Calculated properties

r2SCAN+D3(BJ) predicts that Ag3Ca3P2As in P-6, No. 174 has an E_form of -0.90 eV atom⁻¹.
WC predicts that NiAs-type CrTe in P63/mmc (+2% biaxial strain in the (0001) plane) (remark: not the ground state) has a magnetic moment of 0.00 μB per atom. Experimentally, unstrained CrTe (P63/mmc) has a saturation moment per atom of 1.25 μB (0 K).
WC gives BiAgBa in P6_3/mmc, No. 194 (pressure: 1 GPa) a mean atomic volume of 30.9 Å³ per atom. Measurements on BiAgBa (P63/mmc) at ambient pressure find a volume of 32.17 Å³/atom (293 K, diffraction).
GGA-PBEsol predicts that perovskite TaSrNO2 (under biaxial strain of +1.2% in the (001) plane) has a (001) out-of-plane strain of -0.540 %.
GGA-PBEsol gives HgGeSe2 in Pmn21 (-2.4% biaxial strain in the (001) plane) (remark: doubtful) an energy relative to the unstrained structure of 4.600 meV per atom.
GGA-PBE gives FeMoB8 in C2/m, No. 12 a calculated band gap Eg of 0.00 eV.
LDA predicts that As2Te2O in R3m has a calculated band gap Eg of 0.00 eV.
GFN1-xTB (tight binding) predicts that ZB indium phosphide (under biaxial strain of -1% in the (001) plane) has an energy relative to the unstrained structure of 1.296 meV per atom and an average of the two in-plane principal stresses (tension taken as positive) of -0.786 GPa.
MACE-MPA-0 (machine-learned potential) predicts that Al3In2BN6 in P3m1, No. 156 has a mean atomic volume of 11.6 Å³ per atom.
r²SCAN predicts that SnGe in F-43m, No. 216 (remark: without LO-TO splitting) has a maximum zone-center phonon frequency (no LO-TO splitting) of 238 cm⁻¹.
LDA gives RhCuP in P-62m, No. 189 (at the lattice parameters of CuCoP) a DOS near EF (about ±0.2 eV) of 0.451 states/eV per atom.
GGA-PBEsol predicts that Al2GaInAsP2Sb in Pm, No. 6 has a calculated band gap Eg of 0.23 eV.
GGA-PBEsol predicts that MnTi2CN2 in P3m1, No. 156 has a DOS near EF (about ±0.2 eV) of 0.541 states/eV per atom, a near-EF spin polarization of -2.91 % and a max. atomic spin moment ms of 1.814 Bohr magnetons.
PET-OMat-S (machine-learned potential) predicts that GaPdLiF6 in P-31c, No. 163 (under biaxial strain of +1% in the (0001) plane) has an energy relative to the unstrained structure of 0.759 meV per atom and an average of the two in-plane principal stresses (tension taken as positive) of 1.013 GPa.
GGA-PBE predicts that Al2O3 (aluminum oxide) in R3m, No. 160 (+0.8% strain applied along the [0001] axis) has an εs of 15.1. Measurements on unstrained Al2O3 (α, R-3c) find a static permittivity of 10 (ceramic).
WC gives ZrHfCr2N4 in Cmmm, No. 65 (under biaxial strain of -4.5% in the (001) plane) a DOS near EF (about ±0.2 eV) of 0.338 states/eV per atom, a near-EF spin polarization of 5.54 % and a max. atomic spin moment ms of 2.439 Bohr magnetons.
GGA-PBEsol gives Al5C3N in P63/mmc (-2% uniaxial strain along [0001]) a mean ε_trans of 0.349 %.
PET-OMat-S (machine-learned potential) predicts that SnGeO4 in Cmmm, No. 65 has a lowest zone-center optical phonon frequency (negative if imaginary) of 89.57 cm⁻¹.
LDA gives CuNiV in Imm2, No. 44 (+1.5% strain applied along the [001] axis) a calculated band gap Eg of 0.00 eV.
GGA-PBEsol gives 2H-copper indium oxide in P6_3/mmc, No. 194 (under biaxial strain of -1.2% in the (0001) plane) (remark: without LO-TO splitting) a maximum zone-center phonon frequency (no LO-TO splitting) of 717 cm⁻¹. As measured, unstrained CuInO2 (3-layer polytype, R-3m) has a highest zone-centre phonon of 678 cm⁻¹ (powder, Raman).
GGA-PBEsol gives Ga2In3P3As2 in Imm2, No. 44 (remark: doubtful: it includes the strain energy of another functional's geometry) an E_form of -0.23 eV atom⁻¹.
GGA-PBEsol predicts that NbTaAg2O6 in R3, No. 146 (under biaxial strain of -1.5% in the (0001) plane) has a mean atomic volume of 11.8 Å³ per atom.
PET-OMAD-S (machine-learned potential) predicts that Ga2AlP3 in Cm (Cm order with 44% unlike pairs) has an E_form of -0.46 eV atom⁻¹.
GGA-PBE predicts that NaLuSSe in I4_1md, No. 109 has an E_form of -1.68 eV atom⁻¹.